Computed values

Formula  Space group  Case  Functional  Result  expt.
PtCoBaP₂  I4̄m2  on the lattice of BaCoNiP2  PBEsol+SOC  density of states within about 0.2 eV of the Fermi level 0.674 states/eV per atom; largest spin moment on one atom 0.606 μB; largest orbital moment on one atom, in size 0.013 μB  -
Li3Zn  I4/mmm  on the lattice of Pd3Zn  HSE06  density of states within about 0.2 eV of the Fermi level 0.309 states/eV per atom; mean Fermi velocity 10.20 10⁵ m/s  -
CsPbI3  Cmcm  -  r2SCAN  formation energy -1.34 eV/atom  CsPbI3 (Pnma): formation enthalpy = -538.9 kJ/mol (solution calorimetry in DMSO)
W₂InCsO₈  P3̄m1  -1% biaxial strain in the (10-10) plane  GAM  computed band gap 4.65 eV  -